Calculated properties

crystal  space group  system  lab value  functional  theoretical band gap [eV]
ZrGe$_5$N$_8$  R$\bar{3}$m  -  -  GGA-PBEsol  0.8
ZnCaBa$_2$O$_4$  Cmmm  -  -  evGW@r2SCAN  2.9
Hf2Ta2CN3  Cmmm  -  -  GAM  0.0
Ir$_2$RuW  Amm2  -  -  rev-vdW-DF2  0.0
NiMo$_3$Ta$_2$  R$\bar{3}$m  using the Ta$_2$V$_3$Ni cell parameters  -  GGA-PBEsol  0.0
Co$_3$TaTi$_4$  P4/mmm  +1.6% axial strain in the [110] direction  -  r2SCAN meta-GGA  0.0
HgCN$_2$  P2$_1$/c  -  -  CAM-B3LYP  6.3
KGaH  R-3m  -  -  HSE06 hybrid DFT  0.0
V$_3$Ti  P4/nmm  -  -  WC  0.0
MgCa$_2$S$_3$  Immm  -  -  DD-PBE0  4.1
Sr5CaAs4P2  Amm2  -  -  HSE06 hybrid DFT  0.7
TaLi$_7$O$_6$  R3  -2.4% (0001) biaxial strain  -  HISS  7.0
Zn$_3$MgNa$_2$Rb$_2$P$_4$  Fmm2  -  -  r2SCAN50  3.4
Au2Cu3  I4/mmm  at 6 GPa  -  optB88-vdW  0.0
AlIrBe$_4$  F$\bar{4}$3m  -  -  DFT-LDA  0.8
Na$_2$SiS$_3$  Cmc2$_1$  using the Ag$_2$SiS$_3$ cell parameters  -  SCAN0  5.0
PdBaO$_3$  P6$_3$mc  +2.4% axial strain in the [11$\bar{2}$0] direction  -  GW (G0W0 from HSE06)  3.9
AgCNS  R3m  +1% axial strain in the [1$\bar{1}$00] direction  AgCNS (C2/c): band gap = 3.4 eV (powder, nanostructure, diffuse reflectance)  r2SCAN meta-GGA  2.6
Cs2KRbCa4Sb4  I4mm  -0.5% uniaxial strain along [100]  -  DFT-LDA  1.4
InScS$_3$  P2$_1$/m  -  -  HSE06+D3  2.8
LaAlS2  Pm  -  -  DD-r2SCANH  0.8
GaInAl2O6  P-3m1  -  -  HSE06 hybrid DFT  4.5
HgSiF$_6$  R$\bar{3}$  using the HgGeF$_6$ cell parameters  -  PBE0  6.0
Al$_3$PdCa$_2$  R$\bar{3}$m  -  -  DFT-LDA  0.0